Calculated properties

r²SCAN predicts that actinium triiodide (P6₃/m, #176) has a theoretical energy gap of 3.32 eV.
r²SCAN gives Pb4Rh6O19 (I23) a theoretical energy gap of 0.00 eV.
HSE06 predicts that magnesium metagermanate (C2/m, #12) has a theoretical energy gap of 4.81 eV. Experimentally, MgGeO3 (Pbca) has an optical gap of 5.68 eV (polycrystal, 295 K, diffuse reflectance).
HSE06 predicts that Mg₄GeBiI (P3̄m1, #164) has a theoretical energy gap of 0.87 eV.
HSE06 predicts that orthorhombic yttrium molybdate (Pbcn, #60) has a theoretical energy gap of 5.48 eV. As measured, Y2Mo3O12 (phase not stated) has an optical gap of 4.1 eV (undoped, sol-gel sample, absorbs water, optical absorption).
r2SCAN+rVV10 gives Cs8Pb7HgBr24 (P-1) a theoretical energy gap of 0.96 eV.
HSE06 gives Ba₄La(BO₃)₃Te (C222₁, #20) a theoretical energy gap of 4.33 eV.
r2SCAN+rVV10 predicts that Sc₅Ti₃N₈ (R3̄m, #166) has a theoretical energy gap of 0.00 eV.